Simulation summary

Q: What does PBEsol give for PbMgF4 (space group Cmcm)?
A: The conduction-band effective mass is 0.74 m_0.

Q: What does r2SCAN give for V6O (space group P-31m)?
A: The electronic density of states near the Fermi level (within about 0.2 eV) is 1.349 states/eV per atom.

Q: What does SCAN give for Mg2Ni2Si3 (space group C2/m) (remark: doubtful: it includes the strain energy of another functional's geometry)?
A: The heat of formation is -0.37 eV per atom.

Q: What does LDA give for Mg2CdZnTe4 (space group Pm) (remark: doubtful: it includes the strain energy of another functional's geometry)?
A: The heat of formation is -0.58 eV per atom.

Task: estimate the PBEsol+DMFT result for Co4CO (space group Fdd2) (on the lattice of Co4CN).
Answer: maximum long-time d-shell magnetic moment in the paramagnetic phase 0.596 μB, largest equal-time local magnetic moment of any d shell 1.599 μB and effective mass enhancement 1.863

Q: What does r2SCAN give for PdCo2PtGe2 (space group Amm2)?
A: The net spin moment is 0.00 μ_B/atom.

Task: estimate the MS-PBEl result for Ni2Cu4Al9 (space group P-3m1) (at 20 gigapascals).
Answer: electronic density of states near the Fermi level (within about 0.4 eV) 0.206 states/eV per atom

Q: What does MACE-MPA-0 (machine-learned potential) give for BaSr2S3 (space group C2/c)?
A: The modulus of rigidity (Hill average) is 29.30 GPa, the isotropic Young's modulus in the Voigt–Reuss–Hill (VRH) scheme is 72.17 GPa, the highest zone-center phonon frequency of the computed cell is 229.8 cm^-1, the total energy with respect to the Immm-ordered phase is -0.644 meV per atom, the ν (Hill average) is 0.232 and the vL (polycrystal) is 4.711 km/s.

Task: estimate the r2SCAN result for Ta2WB6 (space group R-3m) (under uniaxial strain of +2% in the [11-20] direction).
Answer: average transverse strain -0.588 %

Q: What does r2SCAN give for ilmenite nickel titanate (space group R-3) (at 8 gigapascals)?
A: The mean atomic volume is 9.7 Å3/atom.
Measurements on NiTiO3 (R-3) at ambient pressure find a volume of 10.11 Å³/atom (diffraction).

Task: estimate the HSE06 result for K2TlNbO4 (space group I-42m).
Answer: calculated minimum direct band gap 4.920 eV

Task: estimate the r2SCAN result for HfVF6 (space group Fm-3m).
Answer: mean atomic volume 16.6 Å3/atom
Measurements on it find a volume of 16.25 Å³/atom (diffraction).

Task: estimate the r2SCAN result for GaAlAs2 (space group P-4m2) (under +5.4% shear between [100] and [001]) (remark: doubtful).
Answer: conduction-band effective mass 0.19 m_0

Q: What does PBEsol give for LuCrO4 (space group C2/c) (remark: doubtful: it relaxed to a cell whose proportions differ from the given one's by over 8%)?
A: The mean atomic volume is 11.1 Å3/atom.
In experiments on LuCrO4 (I41/amd), the volume is 12.71 Å³/atom (diffraction).

Task: estimate the HSE06 result for Co2Cu5Ni5 (space group C2/m) (-0.75% biaxial strain parallel to (001)) (remark: doubtful: the average over energy may be far from the value at the Fermi level itself, and can even change the other way).
Answer: electronic density of states near the Fermi level (within about 0.4 eV) 0.264 states/eV per atom

Q: What does HSE12 give for Pt3Ni2 (space group P-1) (ferromagnetic)?
A: The net spin moment is 0.66 μ_B/atom.

Q: What does r2SCAN+SOC give for Nb2Ru5 (space group R-3m) (in the unit cell of Mo2Ru5)?
A: The electronic density of states near the Fermi level (within about 0.2 eV) is 1.169 states/eV per atom.

Task: estimate the vdW-DF3-opt1 result for Hf2Ge (space group I4/mcm) (under uniaxial strain of -3% in the [110] direction) (remark: doubtful).
Answer: electronic density of states near the Fermi level (within about 0.2 eV) 0.408 states/eV per atom

Q: What does PBEsol give for Ti4CoAg3 (space group P4/mmm) (remark: doubtful: it relaxed to a cell whose proportions differ from the given one's by over 8%)?
A: The bulk modulus B0 is 132 GPa.

Task: estimate the PBEsol+DMFT result for HfWVTe6 (space group P3m1).
Answer: maximum long-time d-shell magnetic moment in the paramagnetic phase 1.417 μB, largest equal-time local magnetic moment of any d shell 2.297 μB and effective mass enhancement 1.858

Q: What does r2SCAN+rVV10 give for VMo2PtS8 (space group P2/m)?
A: The electronic density of states near the Fermi level (within about 0.4 eV) is 0.429 states/eV per atom, the spin polarization around the Fermi energy is 37.55 % and the largest on-site spin moment is 1.338 μB.

Q: What does PBEsol give for Hf3Co3Cu4 (space group P3m1)?
A: The net spin moment is 0.51 μ_B/atom.

Q: What does PBEsol give for ScAlPAs (space group Cm)?
A: The E_onset (α = 10 μm⁻¹) is 1.062 eV, the optical reflectivity at a wavelength of 589 nm is 50.67 %, the real part of the complex refractive index at 589 nm is 4.259, the extinction coefficient κ (λ = 589 nm) is 2.622, the real part of the complex refractive index at 193 nm is 1.311 and the extinction coefficient κ (λ = 193 nm) is 2.457.

Task: estimate the WC result for Pt4ZnO8 (space group R-3m) (in the unit cell of Ni4ZnO8).
Answer: electronic density of states near the Fermi level (within about 0.4 eV) 0.476 states/eV per atom

Q: What does rev-vdW-DF2 give for SnMoS4 (space group Pmma)?
A: The heat of formation is -0.47 eV per atom.

Task: estimate the MS-B86bl result for strontium peroxide (space group C2/c) (under +0.75% shear between [010] and [001]) (remark: doubtful: the differences between the cells may be largely numerical noise or rounding).
Answer: hole effective mass mh* harmonically averaged over directions 1.724 m_0

Task: estimate the HSE06 result for Cd7STe6 (space group R3m) (+0.5% biaxial strain parallel to (0001)).
Answer: calculated minimum direct band gap 1.225 eV, strain energy per atom 0.266 meV per atom and mean in-plane stress (negative in compression) 0.372 GPa

Task: estimate the r2SCAN result for CrNi5C2N2 (space group Cm) (at 1.5 gigapascals).
Answer: electronic density of states near the Fermi level (within about 0.2 eV) 0.545 states/eV per atom

Task: estimate the PBEsol+DMFT result for NiSi2P3 (space group Cm) (Imm2 order).
Answer: maximum long-time d-shell magnetic moment in the paramagnetic phase 0.083 μB, largest equal-time local magnetic moment of any d shell 0.983 μB and effective mass enhancement 1.256

Task: estimate the r2SCAN result for PbGe2SSe2 (space group Imm2).
Answer: conduction-band effective mass 0.18 m_0

Task: estimate the PET-OMat-S (machine-learned potential) result for Pb4MnSe4Te (space group I-4).
Answer: mean atomic volume 31.2 Å3/atom

Q: What does PBEsol give for AuAg4NiSn2 (space group Amm2) (in the unit cell of AuCu4NiSn2)?
A: The mean nearest-neighbor separation is 2.645 Å and the average distance from the Ag site to its 12 nearest neighbors is 2.738 Å.